DFT results

* delafossite CuAlO2 [R-3m], -2% uniaxial strain along [0001]: GGA-PBEsol average volume per atom 9.8 Å^3/atom; vs expt.: unstrained CuAlO2 (R-3m): volume 10.04 Å³/atom (diffraction)
* TaNi$_{6}$Sn [P4/mmm]: rev-vdW-DF2 formation enthalpy -0.30 eV/atom
* Al$_{3}$B$_{2}$As$_{5}$ [Imm2]: HSE calculated direct band gap 1.492 eV, harmonic mean of the directional hole effective masses 0.237 mₑ
* ordered Sc$_{0.4}$Ga$_{0.4}$Al$_{0.2}$N [R3m]: r2SCAN+rVV10 harmonic mean of the directional hole effective masses 0.737 mₑ